Crystal	Symmetry	System	Theory	Calculated smallest direct gap [eV]	expt.
TeO2	Fdd2	under +4.5% shear between [100] and [010]	r2SCANh	5.022	unstrained TeO2 (alpha-TeO2 (paratellurite), P41212): smallest direct gap = 3.79 eV (powder, diffuse reflectance spectroscopy)
KInS2	I-4m2	-	r2SCANh	2.846	-
Ca4BiSe2I	I4/mmm	on the lattice of Ca4BiTe2I	HLE16	1.792	-
Ga2AlAs3	I-4m2	+2% (001) biaxial strain	DD-RSH-CAM	1.344	-